First-principles data

compound  space group  case  theory  cell volume per atom [Å3/atom]  expt.
Sc2AgSe  P63/mmc  -  r²SCAN  21  -
FeAl24B7N32  P1  -  r²SCAN  10  -
GaAu5Ag  P4/mmm  -  r²SCAN  18  -
Cu3GeO4  Cmcm  -  r2SCAN+rVV10  13  -
TiTc2  I4/mmm  -  r²SCAN  15  -
IrSc3  Pnma  -  r²SCAN  21  -
MgAgCl3  R-3  -  r2SCAN+rVV10  22  -
α-PbO  P4/nmm  -  optB86b-vdW  20  volume 19.64 Å³/atom (2 K, diffraction)
Li2AgSn2  I41/amd  -  r²SCAN  21  -
InCu5U  Pnma  -  r²SCAN  15  -
Sr4CN4  Pnma  -  r²SCAN  19  volume 18.72 Å³/atom (150 K, diffraction)
HgCd2SeS2  Cmc21  -  r2SCAN+rVV10  26  -
Sr2YTaO6  I4/m  -  r²SCAN  14  Sr2YTaO6 (P21/c): volume 14.04 Å³/atom (293 K, diffraction)
HeSc18Si54  Pm  no spin  r²SCAN  17  -
ZrSc4N5  Immm  -  LDA  11  -
RhAuTe4  P2/m  -  r2SCAN+rVV10  26  -